Calculated properties

- α-GeTe: HSE computed energy gap 0.8 eV; vs experiment: band gap 0.6 eV (distorted rock salt)
- Rb$_{5}$CuI$_{4}$ (I4/mmm): r²SCAN+rVV10 computed energy gap 2.2 eV
- SrP$_{2}$ (P2$_{1}$/c): r²SCAN+rVV10 computed energy gap 1.0 eV; vs experiment: band gap 1.3 eV (UV-vis spectroscopy)
- Cs3Au3As2 (R-3m): r²SCAN+rVV10 computed energy gap 1.5 eV
- RbAuS (Cmcm): HSE computed energy gap 2.9 eV
- Sr2BiScO6 (P21/c): DD-r²SCANH with spin-orbit coupling computed energy gap 4.6 eV
- Ho$_{5}$Pt$_{2}$Te$_{2}$ (Cmcm): HSE (remark: 4f levels left out) computed energy gap 0.0 eV
- Cd2ZnSe2S (Cmc21): HSE computed energy gap 2.0 eV